DFT results

1. Al₅PtHf (space group P4/mmm, #123): DFT (r2SCAN) (remark: metallic, and in good metals electrons carry most of the heat) bulk over shear modulus 1.92, longitudinal sound speed 5.46 km/s, transverse sound speed 3.02 km/s, mean sound speed 3.37 km/s, Debye temperature 390 K, minimum lattice thermal conductivity 0.97 W/(m K)
2. Ga₈Fe₄La (space group I4/mmm, #139): DFT (r2SCAN) (remark: metallic, and in good metals electrons carry most of the heat) bulk over shear modulus 1.67, longitudinal sound speed 4.82 km/s, transverse sound speed 2.78 km/s, mean sound speed 3.09 km/s, Debye temperature 370 K, minimum lattice thermal conductivity 0.93 W/(m K)
3. lithium trisilicate (space group Pbcm, #57): DFT (r2SCAN) bulk over shear modulus 1.62, longitudinal sound speed 7.48 km/s, transverse sound speed 4.35 km/s, mean sound speed 4.83 km/s, Debye temperature 629 K, minimum lattice thermal conductivity 1.7 W/(m K)
4. C5H4MnN2O5 (space group P21): r2SCAN+rVV10 bulk over shear modulus 2.84, longitudinal sound speed 4.27 km/s, transverse sound speed 2.09 km/s, mean sound speed 2.35 km/s, Debye temperature 323 K, minimum lattice thermal conductivity 1.0 W/(m K)
5. Tb₂O₇Se₂ (space group P4₂/ncm, #138): DFT (r2SCAN) bulk over shear modulus 2.23, longitudinal sound speed 5.26 km/s, transverse sound speed 2.79 km/s, mean sound speed 3.11 km/s, Debye temperature 391 K, minimum lattice thermal conductivity 1.1 W/(m K)
6. La2Pd4InSn (space group P-3m1): DFT (r2SCAN) (remark: metallic, and in good metals electrons carry most of the heat) bulk over shear modulus 2.78, longitudinal sound speed 3.89 km/s, transverse sound speed 1.92 km/s, mean sound speed 2.15 km/s, Debye temperature 228 K, minimum lattice thermal conductivity 0.55 W/(m K)
7. aluminium monoxycarbide (space group R3̄m, #166): DFT (r2SCAN) bulk over shear modulus 1.49, longitudinal sound speed 10.6 km/s, transverse sound speed 6.31 km/s, mean sound speed 6.98 km/s, Debye temperature 968 K, minimum lattice thermal conductivity 2.8 W/(m K)
8. Rb₄H₄Te₂O₁₀·10H₂O (space group P1̄, #2): DFT (r2SCAN) bulk over shear modulus 2.66, longitudinal sound speed 3.82 km/s, transverse sound speed 1.91 km/s, mean sound speed 2.14 km/s, Debye temperature 291 K, minimum lattice thermal conductivity 0.88 W/(m K)
9. AuSr₂P (space group P2₁/m, #11): r2SCAN+rVV10 bulk over shear modulus 1.86, longitudinal sound speed 3.69 km/s, transverse sound speed 2.06 km/s, mean sound speed 2.30 km/s, Debye temperature 227 K, minimum lattice thermal conductivity 0.48 W/(m K)
10. stannic selenide (space group R3̄m, #166): r2SCAN+rVV10 bulk over shear modulus 1.69, longitudinal sound speed 3.11 km/s, transverse sound speed 1.79 km/s, mean sound speed 1.98 km/s, Debye temperature 198 K, minimum lattice thermal conductivity 0.42 W/(m K) [experiment: SnSe2 (1T, CdI2-type, P-3m1): Debye temperature = 180 K (powder, calorimetric, low-temperature heat capacity)]
11. Hg₂Tl₅I₄Br₅ (space group I4/mcm, #140): r2SCAN+rVV10 bulk over shear modulus 2.64, longitudinal sound speed 2.11 km/s, transverse sound speed 1.06 km/s, mean sound speed 1.19 km/s, Debye temperature 108 K, minimum lattice thermal conductivity 0.22 W/(m K)
12. Zn₂HfCa (space group P4/mmm, #123): DFT (r2SCAN) (remark: metallic, and in good metals electrons carry most of the heat) bulk over shear modulus 1.74, longitudinal sound speed 4.18 km/s, transverse sound speed 2.38 km/s, mean sound speed 2.65 km/s, Debye temperature 289 K, minimum lattice thermal conductivity 0.67 W/(m K)